Simulation summary

formula  symmetry  case  method  computed band gap [eV]  measured
tetragonal IrNb8  I4/mmm  (110) surface plane, 6.8 Å thick  HSE12s  0.0  -
Bi2S2Se  Immm  -  HSE06 hybrid DFT  1.2  -
orthorhombic ordered ZrRhIn0.25Ga0.75  Imm2  -  HSE06 hybrid DFT  0.0  -
ZrAg4  -  (110) film, about 14 Å thick ({210} on the underlying cubic axes)  HSE06 hybrid DFT  0.0  -
tetragonal Sn2LaKO6  P4/mmm  -  mBJ  2.9  -
GeSi2N4  P21/m  -  PBEsol+D3  3.6  -
orthorhombic hafnium dioxide  Pca2_1  (110) surface plane, 7.2 Å thick  HSE06 hybrid DFT  5.2  bulk HfO2 (P21/c): band gap 5.9 eV
MgLa2Cu2  P4/mbm  -  HSE06 hybrid DFT  0.0  -
SrSiAs2O8  -  (100) film, about 12 Å thick (on the ordered crystal's own axes), with Se for the outermost O  optB88-vdW  0.0  -
W  Pm-3n  (110) surface, 15.1 Å film  GAM  0.0  bulk W (β, Pm-3n): band gap 0 eV (a metal, no gap)
MgHfAs2  -  (11-20) film, about 8 Å thick (on the ordered crystal's own axes)  DFT (PBEsol)  0.0  -
trigonal Cu2SrSe2  P-3m1  (10-11) surface plane, 9.5 Å thick  TASK  1.9  -